Computed values

According to vdW-DF3-opt2, rhombohedral antimony telluride in No. 166 has a volume of 33 Å³ per atom. Experiment gives it a volume of 31.97 Å³/atom (302 K, diffraction).

At the r2SCAN level, FeZrPo in No. 216 shows a volume of 20 Å³ per atom.

According to r2SCAN, FeSmN2 in No. 123 has a volume of 12 Å³ per atom.

According to r2SCAN, Li2O2 in P42/mnm has a volume of 10 Å³ per atom. As measured, Li2O2 (P63/mmc) has a volume of 8.37 Å³/atom (diffraction).

At the r2SCAN level, GaScF6 in No. 148 shows a volume of 13 Å³ per atom.

At the r2SCAN level, Ba4Fe3HfO12 in R3m shows a volume of 14 Å³ per atom.

At the r2SCAN+rVV10 level, CsLiWBr6 in Pmmm shows a volume of 33 Å³ per atom.

At the r2SCAN+rVV10 level, LiNbN2 in I41md shows a volume of 10 Å³ per atom.